Simulation summary

When HfCuF6 [P-3] is calculated with MVS, the net spin moment is 0.1 μB/atom. In the lab, unstrained RuLaBa2O6 (P-1) shows a volume of 15.59 Å³/atom (diffraction). We ran HSE06 on rhombohedral RuLaBa₂O₆ [No. 148] (+2% uniaxial strain along [0001]) and found that its volume per atom is 16 Å³ per atom. We ran r2SCAN on rock salt NiO (+0.8% biaxial strain in the (001) plane) (remark: not the ground state) and found that its net spin moment is 1.0 μB/atom. We ran optB88-vdW on rhombohedral ZrBaN₂ [No. 166] (+1.6% biaxial strain in the (10-10) plane) (remark: doubtful: the average over energy may be far from the value at the Fermi level itself, and can even change the other way) and found that its density of electronic states g(E) within roughly 0.2 eV on either side of the Fermi level is 0.144 states/eV per atom. When rhombohedral Sc₄Se₃Te₃ [No. 166] (+0.75% biaxial strain in the (0001) plane) is calculated with r2SCAN+D3(BJ), the electron effective mass is 0.63 m_e. We ran PBEsol on orthorhombic Be₄CdS₃Te₂ [No. 44] (+1.12% shear strain between [001] and [100]) and found that its electron effective mass is 0.56 m_e. We ran HSE06 on trigonal NiKBaF₆ [No. 149] and found that its calculated electronic band gap is 0.0 eV. We ran PBEsol on orthorhombic IrZr₂Si₂ [No. 71] and found that its formation energy is -1.1 eV atom⁻¹.